DFT results

HSE06 hybrid DFT run on RhSnTe [P21/c] finished: calculated smallest direct gap = 0.666 eV, hole mass (harmonic mean over directions) = 0.230 m_e
HSE06 hybrid DFT run on ZnAlSbTe [R3m], (11-20) surface, film 8.7 angstroms in thickness finished: calculated smallest direct gap = 2.350 eV
HISS run on BaScAgS2Se [Cmcm], (110) surface, 11.5 Å film finished: calculated smallest direct gap = 2.910 eV
HISS+SOC run on InAl4Sb5 [I-4], (100) surface, 19.7 Å film finished: calculated smallest direct gap = 0.986 eV
HSE06 hybrid DFT run on Rb2NbO3F, (100)-oriented film, thickness: approx. 10 Å finished: calculated smallest direct gap = 2.542 eV
GAM run on Sb6S2Se2Te5 [C2/m] finished: calculated smallest direct gap = 0.470 eV
HISS+SOC run on CdSiN2 [I-42d], (110) surface, film 6.7 angstroms in thickness finished: calculated smallest direct gap = 3.462 eV
HSE06+D3 run on TaOI2 [C2/m] finished: calculated smallest direct gap = 1.884 eV
HISS run on Cd5OS4 [I-4m2], (100) surface, film 8.1 angstroms in thickness (remark: doubtful: the cells may differ in a second way, such as a distortion that only some of them made, so their differences needn't come from the stated change) finished: calculated smallest direct gap = 2.629 eV
optB86b-vdW run on Mg2BN2Br, (010)-oriented film, thickness: approx. 10 Å finished: calculated smallest direct gap = 2.248 eV
HSE12 run on HfTiSe4 [C2/m] finished: calculated smallest direct gap = 0.714 eV
r2SCAN meta-GGA run on weissbergite (thallium antimony disulfide) [P-1] finished: calculated smallest direct gap = 1.733 eV; vs experimental value: smallest direct gap = 1.69 eV (300 K, reflectivity)
HSE06 hybrid DFT run on Ca2Ti3O8 [C2/m], (110) surface, film 5.2 angstroms in thickness finished: calculated smallest direct gap = 4.618 eV
optB88-vdW run on monoclinic zinc diarsenide, (001) surface, film 11.7 angstroms in thickness finished: calculated smallest direct gap = 0.337 eV; vs experimental value: bulk ZnAs2 (monoclinic, P21/c): band gap = 1.05 eV (exciton optical spectroscopy)
mBEEF run on LiCaBi [Pnma], (100) surface, 11.5 Å film finished: calculated smallest direct gap = 0.696 eV
HSE06 hybrid DFT run on CdHg4Te5 [Imm2], (010) surface, 11.5 Å film finished: calculated smallest direct gap = 1.312 eV; vs experimental value: bulk CdHg4Te5 (alloy, F-43m): band gap = 0.15 eV (295 K, standard empirical value)
HSE06 hybrid DFT run on Tl5BiTe4, (110)-oriented film, film thickness ~9 Å, plane indexed on the ordered lattice, In replacing the outermost Tl atoms finished: calculated smallest direct gap = 1.197 eV
r2SCAN meta-GGA run on Ca2CdAsBi [Cmc21] finished: calculated smallest direct gap = 0.728 eV
HSE06 hybrid DFT run on K2CaSn2S4 [C2/m], (010) surface, 6.0 Å film finished: calculated smallest direct gap = 2.629 eV
HSE12 run on Ge3Si [Pmc21] finished: calculated smallest direct gap = 0.969 eV
DFT (PBEsol) run on In2SnS [I-42d], (110) surface, film 6.6 angstroms in thickness finished: calculated smallest direct gap = 0.151 eV
DFT (PBEsol) run on sodium acid fluoride [Pnnm], (001) surface, film 5.2 angstroms in thickness finished: calculated smallest direct gap = 6.421 eV
HISS+SOC run on In2GaAsSb2 [I-4m2], (100) surface, 6.6 Å film finished: calculated smallest direct gap = 1.140 eV
HSE06 hybrid DFT run on LiLuTe2 [R-3m] finished: calculated smallest direct gap = 3.175 eV
DFT (PBEsol) run on SnGe5 [Cmc21], (100) surface, 12.3-Å-thick slab passivated with hydrogen finished: calculated smallest direct gap = 0.855 eV
HISS run on CaPtH4 [Immm] finished: calculated smallest direct gap = 2.939 eV
HSE06 hybrid DFT run on BaTlAs [P3m1] finished: calculated smallest direct gap = 1.415 eV, hole mass (harmonic mean over directions) = 0.290 m_e
HSE06 hybrid DFT run on Cd4HgO5 [C2/m], (100) surface, film 14.4 angstroms in thickness finished: calculated smallest direct gap = 0.641 eV
HSE06 hybrid DFT run on Zn3SeTe2 [P63mc], (10-10) surface, 3.6 Å film finished: calculated smallest direct gap = 2.832 eV
HSE06 hybrid DFT run on SnSi3 [Pmmn], (100) surface, 12.1 Å film, hydrogen-capped finished: calculated smallest direct gap = 1.620 eV
HSE06 hybrid DFT run on K2LiScCl6 [I4/m], (100) surface, 10.3 Å film finished: calculated smallest direct gap = 4.937 eV
DFT (PBEsol) run on RbK2H2F [I4/mmm], (100) surface, film 7.9 angstroms in thickness finished: calculated smallest direct gap = 2.596 eV